DFT results

At the PET-OMAD-S (machine-learned potential) level, Ag1 Cu5 (No. 123) (ε_[110] = +0.75%, uniaxial) shows an energy relative to the unstrained structure of 0.222 meV per atom and a uniaxial normal stress (compression negative) of 0.780 GPa.
According to B3PW91, ordered Cd0.5Hg0.5Se (No. 8) (+1.5% biaxial strain parallel to (001), zero out-of-plane strain) has a theoretical energy gap of 0.81 eV.
At the hybrid DFT (HSE06) level, Hg1 Mg1 Se4 Zn2 (No. 156) shows a theoretical direct band gap of 1.346 eV and a direction-averaged hole mass mh (harmonic mean) of 0.340 m_0.
According to DFT (r2SCAN), Se2 Si1 (No. 122) has a cell volume per atom of 26.4 Å3/atom. In experiments on Se2 Si1 (Ibam), the volume is 28.28 Å³/atom (diffraction).
According to hybrid DFT (HSE06), α-FeSi2 (ε_[001] = +1%, uniaxial) has a density of states N(E) averaged over approximately EF ± 0.2 eV of 0.307 states/eV per atom, a Fermi velocity averaged over the Fermi surface of 3.051 10⁵ m/s, an energy relative to the unstrained structure of 1.699 meV per atom and a uniaxial normal stress (compression negative) of 4.749 GPa.
According to rigid-ion Morse (force field), MgSc2GeO6 (P-3m1) (+1.6% biaxial strain in the (0001) plane, other dimensions held) has an energy relative to the unstrained structure of 8.286 meV per atom and an average in-plane normal stress (+ tensile, − compressive) of 6.481 GPa.
At the DFT (r2SCAN) level, Cu1 Ti5 (No. 65) (fixed V5Cu cell) shows a mean NN distance of 2.531 angstrom and a Ti-site bond distance averaged over the first neighbor shell of 2.693 angstrom.
According to r2SCAN+SOC, Co9 Ta2 Ti1 (No. 164) (-1.5% equibiaxial strain in (0001)) has a density of states N(E) averaged over approximately EF ± 0.4 eV of 0.866 states/eV per atom, an energy relative to the unstrained structure of 9.966 meV per atom and an average in-plane normal stress (+ tensile, − compressive) of -9.480 GPa.
According to DFT-LDA, Br1 In1 O4 P2 (No. 123) has a cell volume per atom of 12.5 Å3/atom.
At the DFT (PBEsol) level, As1 Au1 La1 Na1 (No. 216) shows a bulk modulus B of 61 GPa.
According to HSE12s, Cu1 Ga1 Ir1 Pd1 (No. 216) (under an applied pressure of 5 GPa) has a lowest zone-centre optic mode frequency (negative when imaginary) of 163.1 cm⁻¹.
At the rSCAN level, As1 Ge1 Ni2 Y1 (No. 107) shows a density of states N(E) averaged over approximately EF ± 0.2 eV of 0.435 states/eV per atom.